Task: estimate the PBEsol result for Cr₆ZnSi (space group P4/mmm, tetragonal) (remark: doubtful).
Answer: mean atomic volume 11.8 A^3/atom

Task: estimate the PET-MAD-S 1.6 (machine-learned potential) result for ordered ZnSn₀.₅Si₀.₅Sb₀.₅P₁.₅ (space group P1, triclinic).
Answer: compression modulus 66 GPa

Q: What does rVV10 give for Sn₄HfS₄Se₆ (space group P3m1, trigonal) (on the lattice of Sn4GeS4Se6) (remark: without LO-TO splitting)?
A: The highest phonon wavenumber at q = 0 (without LO–TO splitting) is 305 cm^-1.

Task: estimate the PBEsol result for W₃VC₄ (space group Pmm2, orthorhombic).
Answer: mean density of states in a window of roughly ±0.2 eV centred on EF 0.434 states/eV per atom, G_VRH 242.3 GPa, Young's modulus (Voigt–Reuss–Hill average) 598.5 GPa, νH 0.235, longitudinal wave speed cL in a polycrystal 7.196 km s⁻¹ and aggregate shear-wave velocity VS 4.236 km s⁻¹

Task: estimate the r2SCAN result for PdNiSn₄ (space group R3̄m, rhombohedral).
Answer: mean atomic volume 21.4 A^3/atom

Task: estimate the r2SCAN result for TiAlGe (space group P6̄2m, hexagonal).
Answer: mean density of states in a window of roughly ±0.2 eV centred on EF 0.455 states/eV per atom, degree of spin polarisation around EF 10.07 % and maximum site-projected spin moment 0.424 Bohr magnetons

Q: What does HSE06 give for HfInSe (space group P4/nmm, tetragonal)?
A: The compression modulus is 105 GPa.

Experiment gives unstrained Si (4-layer polytype, P63/mmc) a band gap of 1.2 eV (optical transmission).
Q: What does WC give for hexagonal diamond Si (-1.5% biaxial strain in the (10-10) plane) (remark: doubtful: the gap is so narrow that the bands may be crossed or inverted)?
A: The calculated energy gap is 0.03 eV.

Task: estimate the PBEsol result for SnHfSi₂O₇ (space group C2, monoclinic).
Answer: ⟨ε∞⟩ 4.129 and long-wavelength refractive index n∞ averaged over polarisation directions 2.032

Task: estimate the PET-OMat-S (machine-learned potential) result for As₂S₂Se (space group Pnnm, orthorhombic).
Answer: ω_max(Γ) of the simulation cell 323.1 cm^-1

Task: estimate the PBEsol result for Na₂HgTe₂ (space group I4/mmm, tetragonal) (remark: doubtful).
Answer: ⟨ε∞⟩ 5.361 and long-wavelength refractive index n∞ averaged over polarisation directions 2.315

Task: estimate the LDA result for MnAlPb (space group I4mm, tetragonal) (remark: doubtful: it relaxed to a cell whose proportions differ from the given one's by over 8%).
Answer: enthalpy of formation 0.29 eV per atom